Calculations on CoCuSi₂ (cobalt copper silicide) in Pmc2₁, no. 26 (biaxial ε∥ = +0.75%, (001) plane) with PBEsol yield a longest distance from Co to its first shell of neighbours of 2.355 Å and a strain normal to the (001) plane of -0.665 %.
Calculations on Pt (platinum) with PBEsol yield a volume of 15.0 Å³ per atom. As measured, it has a volume of 15.08 Å³/atom (diffraction).
With PET-OMat-S+D3(BJ) (machine-learned potential), we obtain for ordered WS₁.₅Se₀.₅ in Cm, no. 8 (at p = 4 GPa) a volume of 17.1 Å³ per atom.
With PBE, we obtain for intermetallic MgTiAgTl in F-43m, no. 216 an elastic constant C44 of 46.27 GPa, a Poisson's ratio (Hill average) of 0.320, a longitudinal speed of sound in a polycrystal of 3.802 km/s, a transverse speed of sound in a polycrystal of 1.955 km/s and an elastic Debye temperature of 241.5 K.
With PET-MAD-S 1.6 (machine-learned potential), we obtain for Hf2CuAl3 in Cm (-3% biaxial strain in the (001) plane, other dimensions held) an energy relative to the unstrained cell of 32.23 meV/atom and a mean in-plane stress, positive in tension of -11.10 GPa.
With PBEsol+U, we obtain for LaVO₃ (lanthanum vanadite) in Pm-3m, no. 221 (remark: doubtful) a spin polarisation near the Fermi level of 22.86 % and a largest spin moment on one atom of 0.483 μB. Experiment gives LaVO3 (distorted perovskite) an ordered moment of 1.3 μB (for V, 4.2 K, neutron diffraction).
Calculations on ZrMoS4 in P-6m2 (+1.5% uniaxial strain along [11-20]) with r2SCAN (remark: doubtful) yield a density of states within about 0.2 eV of the Fermi level of 0.137 states/eV per atom.
With MS2, we obtain for SnF₄ (tin tetrafluoride) in I4/mmm, no. 139 (at p = 2 GPa) (remark: doubtful) a hole mass (harmonic mean over directions) of 3.036 m_e.
With AM05, we obtain for ordered Ta₀.₄Nb₀.₆N in C2/m, no. 12 (at p = 2 GPa) a density of states within about 0.2 eV of the Fermi level of 0.390 states/eV per atom.
Calculations on InBSb₂ in R3m, no. 160 with LDA (remark: without LO-TO splitting) yield a highest zone-center phonon of 531 cm⁻¹.
With LDA, we obtain for famatinite Cu3SbS4 in I-42m (+1.5% biaxial strain in the (001) plane, other dimensions held) (remark: doubtful) a density of states within about 0.2 eV of the Fermi level of 0.301 states/eV per atom.
With PBEsol, we obtain for AlN in P63/mmc (started as NiAs type) a volume of 8.5 Å³ per atom. In the lab, AlN (P63mc) shows a volume of 10.43 Å³/atom (diffraction).
Calculations on ordered Hf₀.₂₅Zr₀.₇₅Si in Pmm2, no. 25 with PBEsol yield a volume of 17.6 Å³ per atom.
With GW (G0W0@LDA), we obtain for cubic calcium hafnate (at p = 2 GPa) a theoretical band gap of 5.32 eV.
With PBE, we obtain for intermetallic CoAgCu₂ in P6/mmm, no. 191 a formation energy of 0.54 eV per atom.
Calculations on Sc₂InN₃ (scandium indium nitride) in Immm, no. 71 with PBE yield an elastic Debye temperature of 655.7 K.